{"formula": "S3 Se2 Te1 Zr3", "sg": "P3m1", "case": "phosphorus dopant on a selenium site (P_Se) (site 2 of 2), 7.14% P", "xc": "HSE06+D3(BJ)", "density of states within about 0.4 eV of the Fermi energy [states/eV per atom]": 0.105}
{"formula": "FeSi", "sg": "Pm-3m", "case": "Ta substituting for Fe, 1 in 16", "xc": "r2SCAN+rVV10", "density of states within about 0.4 eV of the Fermi energy [states/eV per atom]": 0.358}
{"formula": "Ga3 In5 Se7 Te1", "sg": "P3m1", "case": "mercury dopant on an indium site (Hg_In) (site 5 of 5), 1 in 15", "xc": "r2SCAN+rVV10", "energy of substitution [eV]": 1.48}
{"formula": "Cd1 Pd3", "sg": "P6₃/mmc", "xc": "HSE06 hybrid DFT", "calculated VBM–CBM gap [eV]": 0.00}
{"formula": "Mo1 V3 W3", "sg": "P1̄", "case": "(100) facet, 9.2 Å film", "xc": "r2SCAN+SOC", "calculated VBM–CBM gap [eV]": 0.00}
{"formula": "melilite-type Ba₂CuGe₂O₇", "case": "fluorine dopant on an oxygen site (F_O) (next to 2 Ge), 1 in 28", "xc": "r2SCAN+rVV10", "calculated widest gap in the density of states around E_F [eV]": 1.088, "calculated electronic gap between occupied and empty levels [eV]": 0.000}
{"formula": "Au8 Sb1", "sg": "I4/mmm", "case": "(110) facet, 12.6 Å film", "xc": "optB88-vdW", "remark": "doubtful: it includes the strain energy of another functional's geometry", "E_surf [J/m2]": 1.21}
{"formula": "BaO3", "sg": "Aea2", "case": "(010) surface, 7.1 Å film", "xc": "DFT (PBEsol)", "E_surf [J/m2]": 0.37}
{"formula": "Mn2AlSi", "sg": "P4/mmm", "case": "Ga substituting for Si, 1 in 8", "xc": "PBEsol+DMFT", "largest lasting magnetic moment of any d shell in the paramagnetic regime [Bohr magnetons]": 1.143, "largest unscreened (instantaneous) d-shell local moment [Bohr magnetons]": 2.167}
{"formula": "Al2 Ga1 N3", "sg": "P4/nmm", "case": "neutral missing gallium atom (v_Ga), 48-atom cell", "xc": "r2SCAN+D4", "calculated widest gap in the density of states around E_F [eV]": 2.653, "calculated electronic gap between occupied and empty levels [eV]": 0.000, "measured": "Al2 Ga1 N3 (alloy, P63mc): band gap 4.87 eV (film, optical transmittance and reflectance)"}
{"formula": "As3 Ga2 In2 P1", "sg": "P1", "xc": "r2SCAN meta-GGA", "unit-cell edge length a [Å]": 4.123, "b [Å]": 7.168, "cell length c [Å]": 13.65}
{"formula": "Mg1 Nb2 O8 Zr1", "sg": "P2", "case": "vanadium dopant on a zirconium site, 1 in 4", "xc": "optPBE-vdW", "total spin moment m_s of the cell [Bohr magnetons]": 0.999, "largest atomic spin magnetic moment [Bohr magnetons]": 0.916}
{"formula": "Y4RuCu3", "sg": "P4/mmm", "case": "(110) surface, 4.8 Å film", "xc": "r2SCAN meta-GGA", "E_surf [J/m2]": 1.16}
{"formula": "Ba2 In2 O5", "sg": "C2/m", "case": "potassium dopant on a barium site (K_Ba), 25% K", "xc": "WC", "total spin moment m_s of the cell [Bohr magnetons]": 1, "largest atomic spin magnetic moment [Bohr magnetons]": 0.458}
{"formula": "YIn7", "sg": "Fm-3m", "xc": "HISS", "density of states within about 0.4 eV of the Fermi energy [states/eV per atom]": 0.407}
{"formula": "UIn3", "sg": "Pm-3m", "xc": "r2SCAN meta-GGA", "density of states within about 0.4 eV of the Fermi energy [states/eV per atom]": 0.492, "largest atomic spin magnetic moment [Bohr magnetons]": 2.508, "measured": "ordered moment 1 μB (for U)"}
{"formula": "Mo1 Ni2", "sg": "P6/mmm", "case": "(112̄0) facet, 10.1 Å film", "xc": "r2SCAN+rVV10", "density of states within about 0.2 eV of the Fermi energy [states/eV per atom]": 1.099}
{"formula": "Co2 Ni1", "sg": "I4₁/amd", "xc": "mBEEF", "density of states within about 0.4 eV of the Fermi energy [states/eV per atom]": 0.849, "spin polarisation in the vicinity of the Fermi level [%]": -68.58, "largest atomic spin magnetic moment [Bohr magnetons]": 1.916}
{"formula": "La4YGa5", "sg": "P4/mmm", "case": "(101) surface, 14.4 Å film", "xc": "DFT-LDA", "remark": "doubtful: it includes the strain energy of another functional's geometry", "E_surf [J/m2]": 1.30}
{"formula": "Ag1 Ru1 Sc1 Zr1", "sg": "P4mm", "case": "neutral missing ruthenium atom (v_Ru), 32-atom cell", "xc": "r2SCAN-L", "density of states within about 0.4 eV of the Fermi energy [states/eV per atom]": 0.822}
{"formula": "Co3 V1", "sg": "Pm3̄m", "case": "nickel dopant on a vanadium site (Ni_V), 1 in 8", "xc": "optB86b-vdW", "remark": "doubtful: it includes the strain energy of another functional's geometry", "energy of substitution [eV]": 2.08}
{"formula": "Cu1 Ge1 Ta1", "sg": "Pnma", "xc": "PET-OMAD-S (machine-learned potential)", "incompressibility [GPa]": 167}
{"formula": "Hf8AlGa3N4", "sg": "R-3m", "xc": "DFT (PBEsol)", "calculated VBM–CBM gap [eV]": 0.00}
{"formula": "Sc3 Si2 Zn4", "sg": "P6̄2m", "case": "(101̄0) facet, 22.2 Å film", "xc": "r2SCAN meta-GGA", "E_surf [J/m2]": 1.59}